First-principles data

crystal, space group, case, functional, remark, result, experimental value
NbZrN₂, #123, -, PBEsol+DMFT, -, largest lasting magnetic moment of any d shell in the paramagnetic regime 0.142 μB; instantaneous d-shell moment (maximum over sites) 1.607 μB; quasiparticle mass renormalization 1.107, -
Ca₃SrO₄, #221, biaxially strained by +1% in the (001) plane, r²SCAN, -, calculated min. direct gap 3.821 eV, -
Cd₃Mg₂Se₃S₂, #8, -, GGA-PBEsol, -, V/N 25.8 A^3/atom, -
wurtzite AlN, #186, biaxially strained by -1.5% in the (112̄0) plane, revTPSS, -, strain energy per atom 5.882 meV/atom; average of the two in-plane principal stresses (tension taken as positive) -5.866 GPa, -
Ga2SeS, P3m1, -, rVV10, without LO-TO splitting, highest phonon wavenumber at q = 0 (without LO–TO splitting) 319 cm^-1, "GaSe0.5S0.5 (alloy, layered hexagonal, P63/mmc): highest zone-centre phonon 340 cm⁻¹ (Raman spectroscopy)"
Zn₃Se₂Te, #156, -, GGA-PBEsol, -, Debye characteristic temperature from elastic data 253.1 K, -
InBiO2, P63/mmc, -2.4% biaxial strain in the (11-20) plane, r²SCAN+SOC, -, calculated energy gap 0.00 eV, -
HgCaF₄, #123, -, GGA-PBEsol, -, calculated energy gap 2.36 eV, -
Pd₂HfMg, #123, -, GGA-PBEsol, without LO-TO splitting, highest phonon wavenumber at q = 0 (without LO–TO splitting) 265 cm^-1, -
SnPb₃Te₄, #166, -, DFT-LDA, doubtful: it includes the strain energy of another functional's geometry, ΔEf -0.31 eV atom⁻¹, -
Ga₂Al₃ScN₆, #156, -, HSE, -, V/N 11.3 A^3/atom, -
Al₉TiY₂, #164, -, GGA-PBEsol, -, ΔEf -0.41 eV atom⁻¹, -